DFT results

Measurements on unstrained BN (F-43m) find a volume of 5.91 Å³/atom (diffraction).
Q: What does PET-MAD-S 1.6 (machine-learned potential) give for w-BN [P63mc] (-1.2% uniaxial strain along [11-20])?
A: The average volume per atom is 6 Å3/atom.

Q: What does r2SCAN meta-GGA give for ordered LiSn<sub>0.5</sub>Ge<sub>0.5</sub>Br<sub>3</sub> [R3] (remark: doubtful: this method may have relaxed the cell to another structure than the given one)?
A: The static dielectric constant ε<sub>0</sub> is 10.

Q: What does BEEF-vdW give for ScFBrI [R3m]?
A: The lowest zone-centre optic mode frequency (negative when imaginary) is 70.33 cm^-1.

Task: estimate the PET-MAD-S 1.6 (machine-learned potential) result for Cs2Ag2ZnHgSe4 [C222].
Answer: highest Γ-point phonon frequency of the simulation cell 171.2 cm^-1

Task: estimate the r2SCAN meta-GGA result for Sc<sub>4</sub>CuPd<sub>3</sub> [P4/mmm].
Answer: resistivity ρ at 300 K 16 μΩ-cm

Q: What does optB88-vdW give for SrFeRhP<sub>2</sub> [I-4m2]?
A: The lowest zone-centre optic mode frequency (negative when imaginary) is 101.8 cm^-1.

Q: What does r2SCAN meta-GGA give for Ta<sub>2</sub>CoAl<sub>3</sub> [R-3m]?
A: The resistivity ρ at 300 K is 40 μΩ-cm.

Q: What does DFT-LDA give for HfZrAu2 [P4mm]?
A: The formation enthalpy is -0.6 eV/atom.

When unstrained NiO (R-3m) is measured, the band gap is 4.0 eV (powder, O K-edge x-ray emission and absorption).
Task: estimate the r2SCANh result for NiO [R-3m] (-1% uniaxial strain along [1-100]) (remark: doubtful: the step to a band edge, which was taken from another method's bands, may not hold here).
Answer: calculated band gap 4.0 eV

Task: estimate the MEAM (force field) result for B19 MoPt (-2.4% biaxial strain in the (010) plane, other dimensions held).
Answer: lowest zone-centre optic mode frequency (negative when imaginary) 89.05 cm^-1

Task: estimate the r2SCAN meta-GGA result for AlSiP [R3m].
Answer: average volume per atom 20 Å3/atom

Task: estimate the optPBE-vdW result for ordered Al<sub>0.75</sub>Ga<sub>0.25</sub> [Pm-3m].
Answer: average volume per atom 17 Å3/atom

Q: What does r2SCAN meta-GGA give for CdCu2SnTe3Se [Cm]?
A: The formation enthalpy is -0.3 eV/atom.

Task: estimate the TPSS result for Ag<sub>3</sub>AsSe<sub>4</sub> [P-43m].
Answer: average volume per atom 27 Å3/atom

Task: estimate the HSE06 hybrid DFT result for ordered Hf<sub>0.5</sub>Zr<sub>0.5</sub>GeO<sub>4</sub> [I-4m2].
Answer: calculated band gap 6.3 eV

Q: What does DFT (PBEsol) give for Al<sub>2</sub>B<sub>4</sub>AsP<sub>3</sub>Sb<sub>2</sub> [Cm]?
A: The formation enthalpy is 0.0 eV/atom.